At the HSE06 level, CsGeP (space group P3m1) shows a calculated lowest direct band-gap energy E_dir of 0.738 eV. According to r2SCAN+D3(BJ), SrO4Cl2 (space group Ccce) has a calculated lowest direct band-gap energy E_dir of 2.789 eV. At the HSE06 level, CaZnHgF6 (space group Imm2) shows a calculated lowest direct band-gap energy E_dir of 4.753 eV. According to PBEsol, CaZn3Te4 (space group Pm) has a calculated lowest direct band-gap energy E_dir of 0.974 eV. According to HSE06, Na2CdSnTe4 (space group I-4) has a calculated lowest direct band-gap energy E_dir of 1.923 eV. At the WC level, AuCuGa2O4 (space group P-6m2) shows a calculated lowest direct band-gap energy E_dir of 1.259 eV. According to PBEsol, TiSiC2 (space group R3m) (under 4.5 GPa) has a calculated lowest direct band-gap energy E_dir of 1.359 eV. According to PBEsol, Al3GaO4 (space group P1) (-1.2% uniaxial strain along [001]) has a calculated lowest direct band-gap energy E_dir of 2.529 eV. According to r2SCAN, beta-cristobalite-type GeO2 (space group I-42d) ((001) plane strained biaxially by +3%) has a calculated lowest direct band-gap energy E_dir of 4.623 eV. As measured, unstrained GeO2 (rutile, P42/mnm) has a band gap of 4.68 eV (10 K, optical absorption). According to MS-PBEl, SnTiSi2O7 (space group C2) (on the lattice of SnZrSi2O7) has a calculated lowest direct band-gap energy E_dir of 1.938 eV. At the r2SCANh level, Hg3Zn2Se5 (space group R3m) shows a calculated lowest direct band-gap energy E_dir of 0.362 eV. According to r2SCAN0, Al3BP4 (space group P-4m2) has a calculated lowest direct band-gap energy E_dir of 2.555 eV.